Simulation summary

Calculations on δ-tungsten mononitride (space group P6̄m2) with WC yield a density of states at the Fermi level of 0.512 states/eV per atom and a mean Fermi velocity of 7.034 10⁵ m/s.
With SevenNet-l3i5 (machine-learned potential), we obtain for KLaZr₂O₆ (space group I4̄2m) a lowest optical phonon at the zone centre (negative if imaginary) of -105.5 cm⁻¹.
With CHGNet 0.3.0 (machine-learned potential), we obtain for HfSiC₂ (space group P6₃mc) (+3% uniaxial strain parallel to [112̄0]) an energy relative to the unstrained cell of 5.148 meV/atom and a uniaxial stress, positive in tension of 4.454 GPa.
With DFT-r2SCAN, we obtain for Mg5ZnS6 (space group Cmmm) a calculated band gap of 1.89 eV.
Calculations on MnFe₂F₉ (space group C2/m) with PBE+U yield a volume of 14.9 Å³/atom.
With DFT-PBE, we obtain for InCu₃O₂ (space group Pmma) (at a pressure of 8 GPa) a volume of 13.6 Å³/atom.
Calculations on YScInN₃ (space group Cm) (shear strain of +3% between the [001] and [010] directions) with DFT-PBEsol yield a calculated smallest direct gap of 1.221 eV.
With PBE0@PBE, we obtain for M'-lutetium tantalate a calculated band gap of 6.73 eV.
Calculations on Sn₂Ge₃Si₃ (space group P3m1) with PET-OMAD-S (machine-learned potential) yield a volume of 24.3 Å³/atom.
With DFT-PBEsol, we obtain for B-beta cesium tin iodide (remark: doubtful: the gap is so narrow that the bands may be inverted) a mean electron effective mass of 0.07 m_e.
With DFT-PBE, we obtain for GeSi₅C₅Sn (space group R3) ((0001) in-plane biaxial strain of +2%) a mean electron effective mass of 0.36 m_e.
Calculations on Ba3SrNb2O9 (space group P63/mmc) (+1.5% uniaxial strain along [1-100], other dimensions held) with PET-OMat-S (machine-learned potential) yield an energy relative to the unstrained cell of 1.744 meV/atom and a uniaxial stress, positive in tension of 2.091 GPa.
Calculations on Mg₄SSe₂Te (space group Amm2) with DFT (LDA) (remark: without LO-TO splitting) yield a highest zone-center phonon frequency of 325 cm-1.
With WC, we obtain for a sheet of BiSbSeTe2 (+2% biaxial strain in its plane) an electron affinity of 4.08 eV.
Calculations on Al₃P₂As (space group I4̄m2) (in the unit cell of Ga₃P₂As) with DFT (LDA) yield a shear modulus (Hill average) of 44.77 GPa, a Young's modulus (Hill average) of 115.8 GPa, an elastic constant C11 of 163.1 GPa, an elastic constant C12 of 44.05 GPa and an elastic constant C13 of 73.57 GPa.
Calculations on Ru₂PtAg (space group P3m1) ((0001) in-plane biaxial strain of +1.5%) with DFT-r2SCAN (remark: doubtful) yield an energy relative to the unstrained cell of 9.442 meV/atom.
With DFT (LDA), we obtain for TiSi₂O₆ (space group C222) ((100) in-plane biaxial strain of +1.2%) a volume of 15.6 Å³/atom.
Calculations on Fe₂CoNi (space group P4/mmm) (+1% biaxial strain parallel to (100), zero out-of-plane strain) with DFT-PBEsol yield a net magnetic moment of 1.95 μB/atom.
With PET-OMat-S (machine-learned potential), we obtain for a two-dimensional structure of Mn₂Cl₃Br₃ (remark: without LO-TO splitting) a highest zone-center phonon frequency of 290 cm-1.
Calculations on CaAu₂In (space group Fm3̄m) with DFT-PBE yield a volume of 22.0 Å³/atom.
Calculations on InGaN₂ (space group Pmn2₁) (+2% uniaxial strain parallel to [010]) with DFT-PBE yield a lattice constant a of 3.364 Å, a lattice constant b of 6.064 Å, a lattice constant c of 5.453 Å, a density of 6.345 g/cm³, a mean distance to the nearest neighbour of 2.024 Å and a shortest distance from Ga to its first shell of neighbours of 1.964 Å.
With optB88-vdW, we obtain for CuGaSiO₄ (space group I2₁2₁2₁) (at a pressure of 3 GPa) a mean electron effective mass of 0.48 m_e.
Measurements on unstrained Co3O4 (cubic spinel, Fd-3m) find a = 8.076 Å (powder XRD). Measurements on unstrained Co3O4 (cubic, Fd-3m) find a density of 6.07 g/cm³ (298 K). With DFT-PBEsol, we obtain for cubic tricobalt tetroxide ((111) in-plane biaxial strain of -0.75%) (remark: not the ground state) a lattice constant a of 7.962 Å, a density of 6.339 g/cm³, a mean distance to the nearest neighbour of 1.893 Å, a shortest distance from Co to its first shell of neighbours of 1.891 Å, a longest distance from Co to its first shell of neighbours of 1.900 Å and a strain normal to the (111) plane of 0.754 %.
With DFT-PBEsol, we obtain for Sc2InGaO6 (space group R3) (-2% biaxial strain in the (11-20) plane) (remark: doubtful) a hole mass (harmonic mean over directions) of 1.841 m_e.
Calculations on Mo₂SSe₃ (space group Imm2) with DFT-HSE06 yield a calculated smallest direct gap of 1.542 eV.
Calculations on Pb2SnI6 (space group P-3m1) with rVV10 yield a lattice constant a of 4.587 Å, a lattice constant c of 20.85 Å, a density of 5.659 g/cm³, a mean distance to the nearest neighbour of 3.265 Å, a shortest distance from Sn to its first shell of neighbours of 3.242 Å and a longest distance from Sn to its first shell of neighbours of 3.242 Å.
When NbAs (I41md) is measured, the volume is 17.39 Å³/atom (diffraction). With DFT-PBEsol, we obtain for niobium arsenide (space group I4₁md) a volume of 17.1 Å³/atom.
Calculations on FeAlO₃ (space group R32) with rigid-ion Morse (force field) (remark: not the ground state; without LO-TO splitting) yield a highest zone-center phonon frequency of 891 cm-1.
With rigid-ion Morse (force field), we obtain for Ca₂ZnO₃ (space group P6̄m2) a lowest optical phonon at the zone centre (negative if imaginary) of -88.54 cm⁻¹.
With PET-OMAD-S (machine-learned potential), we obtain for Cd₄S₃Te (space group R3̄m) an elastic constant C44 of 35.72 GPa, a Poisson's ratio (Hill average) of 0.319, a longitudinal speed of sound in a polycrystal of 4.110 km/s, a transverse speed of sound in a polycrystal of 2.121 km/s and an elastic Debye temperature of 254.7 K.
With DFT-r2SCAN, we obtain for VCr2AlO6 (space group R3) (remark: not the ground state) a calculated band gap of 0.95 eV.
With MS2, we obtain for InTiAs₂ (space group P3m1) a density of states within about 0.2 eV of the Fermi level of 0.374 states/eV per atom, a mean Fermi velocity of 2.565 10⁵ m/s, a spin polarisation near the Fermi level of 90.24 % and a largest spin moment on one atom of 0.738 μB.